With hybrid DFT (HSE06), we obtain for the (11-20) surface of RuIr (P-6m2) (6.8 Å film) a calculated band gap of 0.00 eV.
Experiment gives V (Im-3m) a band gap of 0 eV (a metal, no gap). Calculations on vanadium metal (V) (Fd$\bar{3}$m) with DFT-PBEsol yield a calculated band gap of 0.00 eV.
With HSE03, we obtain for Hf3PtS4Te4 (P2/m) a calculated band gap of 0.00 eV.
In experiments on bulk ScTc2 (P63/mmc), the band gap is 0 eV (a metal, no gap). Calculations on the (10-10) surface of C14 Laves phase ScTc2 (P63/mmc) (13.5 Å film) with hybrid DFT (HSE06) yield a calculated band gap of 0.00 eV.
With hybrid DFT (HSE06), we obtain for BaCu2In (R-3m) a calculated band gap of 0.00 eV.
Calculations on Na$_{3}$Cu$_{3}$P$_{2}$Se$_{4}$S$_{4}$ (P1) with HSEsol yield a calculated band gap of 2.46 eV.
Calculations on Sr2SnRuO6 (C2/m) with DFT-PBEsol yield a calculated band gap of 0.00 eV.
Calculations on a Mg$_{3}$Ir$_{2}$RhIn$_{3}$(10$\bar{1}$0) slab (P$\bar{6}$2m) (6.6 Å film) with DFT (LDA) yield a calculated band gap of 0.00 eV.
With DD-r2SCANH, we obtain for Hf$_{3}$SiO$_{8}$ (Immm) a calculated band gap of 5.24 eV.
Calculations on a BaNi$_{2}$Ge(10$\bar{1}$0) slab (P6$_{3}$/mmc) (3.6 Å film) with DFT-PBEsol yield a calculated band gap of 0.00 eV.
With hybrid DFT (HSE06), we obtain for ZrNb$_{3}$C$_{3}$ (R3m) a calculated band gap of 0.00 eV.
Calculations on an YbAu$_{2}$Si$_{2}$(100) slab (I4/mmm) (8.5 Å film) with HSE03 yield a calculated band gap of 0.00 eV.
Calculations on RhZn (Pm$\bar{3}$m) with hybrid DFT (HSE06) yield a calculated band gap of 0.00 eV.
With DFT (LDA), we obtain for Li$_{4}$Ba$_{2}$As$_{3}$P (Amm2) a calculated band gap of 0.00 eV.
Experimentally, NbNi2Ga (Fm-3m) has a band gap of 0 eV (a metal, no gap). Calculations on Heusler NbNi$_{2}$Ga (Fm$\bar{3}$m) with vdW-DF-cx yield a calculated band gap of 0.00 eV.
Measurements on ZnIn2S4 (phase not stated) find a band gap of 2.6 eV (single crystal, photoelectric measurements). Calculations on indium zinc sulfide (ZnIn$_{2}$S$_{4}$) (P$\bar{4}$2m) with DD-RSH-CAM yield a calculated band gap of 2.92 eV.
Calculations on a LaPdAuGe$_{2}$(100) slab (P4/nmm) (8.8 Å film) with r2SCAN+SOC yield a calculated band gap of 0.00 eV.
With HSEsol, we obtain for a FeRh$_{5}$Ga$_{4}$(110) slab (P4/mmm) (6.3 Å film) a calculated band gap of 0.00 eV.
Calculations on Y$_{2}$CI$_{2}$ (R$\bar{3}$m) with HSE06+D3 yield a calculated band gap of 1.16 eV.
With hybrid DFT (HSE06), we obtain for CdZn$_{4}$Se$_{4}$Te (I$\bar{4}$m2) a calculated band gap of 1.87 eV.
Calculations on a NiVO$_{4}$(110) slab (C2/c) (4.5 Å film) with hybrid DFT (HSE06) yield a calculated band gap of 1.78 eV.
As measured, bulk TlCl (CsCl structure, Pm-3m) has a band gap of 3.25 eV (4.2 K, indirect, X6+ to R6-). Calculations on the (001) surface of thallous chloride (TlCl) (Fm$\bar{3}$m) (12.7 Å film) with GW (G0W0 from PBE) yield a calculated band gap of 4.93 eV.
Calculations on GaAl$_{2}$P$_{2}$Sb (I$\bar{4}$m2) with DFT (LDA) yield a calculated band gap of 0.98 eV.
Calculations on the (110) surface of Rb2NaCrF6 (Fm-3m) (8.9 Å film) with DFT (r2SCAN) yield a calculated band gap of 2.86 eV.